DFT results

SiO2 (I-42d); r²SCAN; theoretical density: 2.23 g cm⁻³; energy relative to competing phases: 6 meV/atom; E_coh per atom: 6.47 eV per atom; vs experiment: SiO2 (low moganite, C2/c): density 2.62 g/cm³ (298 K, crystallographic); SiO2 (α-quartz, P3121): cohesive energy 1857 kJ/mol (298 K, atomisation enthalpy at 25 °C)
tetradymite-type Sb₂Te₂Se; r2SCAN+D4; theoretical Kane parameter E_p for the transition across the lowest direct bandgap: 0.89 eV
NaLa₂TaO₆ (P2₁/c); r²SCAN; orientationally averaged coefficient of linear thermal expansion α_L at 300 K from fully quasiharmonic r²SCAN calculations: 11.6 10⁻⁶/K; fraction of the positive contribution to thermal expansion canceled by modes with negative Grüneisen parameters at 300 K (r2SCAN): 0.00 %; minimum eigenvalue of the thermal expansion tensor at T = 300 K calculated with r2SCAN: 5.5 10⁻⁶/K; highest linear thermal expansivity over all directions at 300 K from r2SCAN: 17.1 10⁻⁶/K
BiTa₇O₁₉ (P6̄c2); the Bethe-Salpeter equation (on r2SCAN's bands, from G0W0's gap); theoretical first bright exciton energy (based on the G0W0 gap): 4.49 eV
G-La2Si2O7 (P21/c); Meep, on r2SCAN with the gap of HSE06; wire-grid polarizer extinction ratio at 193 nm: -0.1 dB; transmission of the wire grid at 193 nm: 96 %
B2 HfRh; r²SCAN; cell volume per atom: 17 Å3/atom; vs experiment: volume 16.80 Å³/atom (diffraction)
(110)-oriented BaSrZrNbO₆ surface (F4̄3m); r²SCAN; work function: 2.7 eV
Gd₃GaO (Pm3̄m); r²SCAN; rigidity modulus: 49 GPa; E-modulus: 122 GPa
Hf₃SnO₈ (P1), temperature: 300; r²SCAN; LTC in the direction of easiest heat flow at 300 K from the phonon Boltzmann equation at the r2SCAN level: 7.64 W/(m·K); isotopically pure average lattice thermal conductivity at 300 K (r2SCAN, BTE): 7.09 W/(m·K); Γ_4ph/Γ_total of heat-carrying phonons at 300 K (r2SCAN, BTE): 4.8 %; mean free path above which phonons carry half of the heat at 300 K (Boltzmann transport, r²SCAN): 45.8 nm; lattice thermal conductivity along the a axis at 300 K from the Boltzmann transport equation with r2SCAN: 7.61 W/(m·K); lattice thermal conductivity along the b axis at 300 K (BTE, r2SCAN): 7.50 W/(m·K)
(110)-oriented Y₃In₂Ga₃O₁₂ garnet surface; r²SCAN (remark: perhaps lowered by a distortion); specific surface energy: 2.2 J/m^2
(001)-oriented Ta₃Se surface (P4/nmm); r2SCAN+rVV10; work function: 3.9 eV
tetragonal ZrO₂; r²SCAN; theoretical density: 6.03 g cm⁻³; energy relative to competing phases: 27 meV/atom; E_coh per atom: 7.51 eV per atom; vs experiment: density 6.1 g/cm³ (tetragonal, theoretical density); ZrO2 (phase not stated): cohesive energy 7.573 eV per atom (heats of formation)
CaBeGe (P6̄m2); r²SCAN; E_form: -0.5 eV per atom
GaSiO₃ (P3̄1m); HSE; largest eigenvalue of the κ_l tensor at 300 K (HSE06 + BTE): 50.95 W/(m·K)
(041)-oriented Ca₂LaZn surface (Cmcm); r2SCAN+rVV10; specific surface energy: 0.8 J/m^2
Sr₃Cu₄As₄ (P3̄m1); Meep, on r2SCAN; wire-grid polarizer extinction ratio at 248 nm: 26.9 dB; transmission of the wire grid at 248 nm: 44 %